Simulation summary

* TaNb$_{2}$Mn (No. 71): MACE-MPA-0 (machine-learned potential) (remark: without LO-TO splitting) highest Γ-point phonon frequency 262 1/cm
* nickel metasilicate (No. 148), -1.5% [0001] uniaxial strain: PBEsol (remark: without LO-TO splitting) highest Γ-point phonon frequency 761 1/cm
* LiB (P63/mmc), on the lattice of IrB: PBEsol (remark: without LO-TO splitting) highest Γ-point phonon frequency 597 1/cm
* PdSnF6 (R-3), +0.75% biaxial strain in the (0001) plane: r²SCAN (remark: without LO-TO splitting) highest Γ-point phonon frequency 552 1/cm
* HgZn$_{4}$Te$_{5}$ (No. 119), under 8 GPa pressure: r²SCAN (remark: without LO-TO splitting) highest Γ-point phonon frequency 225 1/cm
* V$_{2}$STe$_{3}$ (No. 164): rVV10 (remark: without LO-TO splitting) highest Γ-point phonon frequency 320 1/cm
* ScHBrI (No. 186), lattice parameters set to YHBrI values: PET-MAD-S 1.6+D3(BJ) (machine-learned potential) (remark: without LO-TO splitting) highest Γ-point phonon frequency 900 1/cm
* ZrCu$_{2}$Ge (No. 225): LDA (remark: without LO-TO splitting) highest Γ-point phonon frequency 199 1/cm
* In$_{3}$Ga$_{5}$P$_{2}$As$_{6}$ (No. 160), under 3 GPa pressure: MACE-MPA-0 (machine-learned potential) (remark: without LO-TO splitting) highest Γ-point phonon frequency 358 1/cm
* Co$_{6}$N (No. 162): PBEsol (remark: without LO-TO splitting) highest Γ-point phonon frequency 579 1/cm
* 2H-tungsten diselenide (No. 194), under 1.5 GPa pressure: rev-vdW-DF2 (remark: without LO-TO splitting) highest Γ-point phonon frequency 303 1/cm; vs expt.: WSe2 (P63/mmc) at ambient pressure: highest zone-centre phonon = 310 cm⁻¹ (resonant Raman scattering)
* BaScGaTe4 (P-42m): r²SCAN (remark: without LO-TO splitting) highest Γ-point phonon frequency 265 1/cm
* hexagonal diamond silicon, under biaxial strain of +1.5% in the (0001) plane, other dimensions fixed: PET-OMat-S (machine-learned potential) (remark: without LO-TO splitting) highest Γ-point phonon frequency 487 1/cm; vs expt.: unstrained Si (4-layer polytype, P63/mmc): highest zone-centre phonon = 516 cm⁻¹ (powder, Raman at room temperature)
* KTlIn$_{2}$Cl$_{4}$ (No. 10), lattice parameters set to RbTlIn$_{2}$Cl$_{4}$ values: PBEsol (remark: without LO-TO splitting) highest Γ-point phonon frequency 145 1/cm
* B$_{4}$NAs$_{3}$ (No. 25): GFN1-xTB (tight binding) (remark: without LO-TO splitting) highest Γ-point phonon frequency 824 1/cm
* tetragonal PTO (No. 99), -1% [100] uniaxial strain: PBEsol (remark: without LO-TO splitting) highest Γ-point phonon frequency 698 1/cm; vs expt.: unstrained PbTiO3 (tetragonal perovskite, P4mm): highest zone-centre phonon = 626.8 cm⁻¹ (ceramic, 300 K, unpolarised Raman)